Calculated properties

Within r2SCAN meta-GGA, CaAlPO (space group Pmc21) is found to have a mean atomic volume of 19.0 Å³/atom.
C12H14CoN4O4S2 (space group P-1, triclinic) was studied in r2SCAN+rVV10, where its mean atomic volume equals 10.6 Å³/atom.
Within r2SCAN+rVV10, Zn2SnSe4 (space group I-42m) is found to have a mean atomic volume of 25.2 Å³/atom.
Ni5Ir (space group C2/m) was studied in r2SCAN meta-GGA, where its mean atomic volume equals 11.3 Å³/atom.
GeNb4Te4 (space group Pbam, orthorhombic) was studied in r2SCAN+rVV10, where its mean atomic volume equals 26.6 Å³/atom.
YPd2Au3 (space group Imm2, orthorhombic) was studied in r2SCAN meta-GGA, where its mean atomic volume equals 18.4 Å³/atom.
Within r2SCAN meta-GGA, Ni3Rh2Ga8 (space group Cmmm) is found to have a mean atomic volume of 14.7 Å³/atom.
In experiments on Pu5Ir3 (I4/mcm), the volume is 21.39 Å³/atom (diffraction). Within r2SCAN meta-GGA, Pu5Ir3 (space group I4/mcm, tetragonal) is found to have a mean atomic volume of 22.4 Å³/atom.
Within r2SCAN meta-GGA, Ba4Cu2Si21 (space group Ama2, orthorhombic) is found to have a mean atomic volume of 20.5 Å³/atom.
Measurements on SnF2 (P212121) find a volume of 18.11 Å³/atom (diffraction). Within r2SCAN+rVV10, SnF2 (space group C2/m) is found to have a mean atomic volume of 17.3 Å³/atom.
As measured, CsAu (Pm-3m) has a volume of 38.60 Å³/atom (293 K, diffraction). CsCl-type cesium auride (space group Pm-3m, cubic) was studied in r2SCAN meta-GGA, where its mean atomic volume equals 39.0 Å³/atom.
Within r2SCAN+U, cobaltarthurite (CoFe2(AsO4)2(OH)2·4H2O) is found to have a mean atomic volume of 9.5 Å³/atom.
In experiments on U3O8 (C222), the volume is 15.08 Å³/atom (diffraction). Within r2SCAN+U, U3O8 (space group Ama2) is found to have a mean atomic volume of 15.3 Å³/atom.
Experimentally, K3TbSi3O8(OH)2 (Pnma) has a volume of 13.91 Å³/atom (180 K, diffraction). Tb-AV-22 (K3TbSi3O8(OH)2) was studied in r2SCAN meta-GGA, where its mean atomic volume equals 13.8 Å³/atom.
Within r2SCAN meta-GGA, LaNpN3 (space group Pnma) is found to have a mean atomic volume of 14.9 Å³/atom.
KCdNpCl6 (space group P-31c, trigonal) was studied in r2SCAN+U, where its mean atomic volume equals 31.9 Å³/atom.